DFT-PBE predicts that wurtzite AlN (space group P63mc) (+3.6% shear strain between [0001] and [1-100]) (remark: without LO-TO splitting) has a highest zone-center phonon of 708 cm-1. Experiment gives AlN (F-43m) a highest zone-centre phonon of 646 cm⁻¹ (film, infrared spectroscopic ellipsometry).
MACE-MPA-0 (machine-learned potential) predicts that GeRu2Si (space group No. 4) (remark: without LO-TO splitting) has a highest zone-center phonon of 409 cm-1.